[PBE] Sc₂GaAlS₆ (space group R3): cell volume per atom = 19.9 Å^3/atom
[PBE] BeZnO₂ (space group Pmn2₁), -1% biaxial strain in the (001) plane: cell volume per atom = 9.3 Å^3/atom
[LDA] LiInO2 (space group I41/amd), +3.6% biaxial strain in the (001) plane: cell volume per atom = 11.0 Å^3/atom
[PBEsol] VWCN (space group R3m): cell volume per atom = 9.6 Å^3/atom
[rev-vdW-DF2] nickel tungstate (NiWO₄) (space group Cmmm), spins ferromagnetic: cell volume per atom = 10.6 Å^3/atom; vs expt.: NiWO4 (P2/c): volume = 10.65 Å³/atom (diffraction)
[PBEsol] CaSnTi₂O₆ (space group Pmm2): cell volume per atom = 12.9 Å^3/atom
[PBE+D3(BJ)] Mg₂Br₃I (space group P3m1), at 3 GPa: cell volume per atom = 25.2 Å^3/atom
[PBEsol] Co₅Pd (space group P3̄m1): cell volume per atom = 11.2 Å^3/atom
[PW91] Mg₂SSe (space group Ima2): cell volume per atom = 24.9 Å^3/atom
[PBE] SnGe2SiO8 (space group P3): cell volume per atom = 18.9 Å^3/atom
[PET-OMat-S (machine-learned potential)] TiIr₂PtSi₄ (space group Pm): cell volume per atom = 15.3 Å^3/atom
[vdW-DF2] cubic aluminum phosphide: cell volume per atom = 22.0 Å^3/atom
[PBEsol] β-silicon nitride, +1.2% biaxial strain in the (0001) plane: cell volume per atom = 10.7 Å^3/atom; vs expt.: unstrained Si3N4 (P63/m): volume = 10.40 Å³/atom (295 K, diffraction)
[PBEsol] VGa₃ (space group Pm3̄n) (remark: not the ground state; doubtful): cell volume per atom = 15.7 Å^3/atom
[r2SCAN] Hf₃Ge₂ (space group P4/mbm): cell volume per atom = 18.7 Å^3/atom
[PET-MAD-S 1.6 (machine-learned potential)] InGaAl2N4 (space group Pm), +2.4% biaxial strain in the (010) plane: cell volume per atom = 12.3 Å^3/atom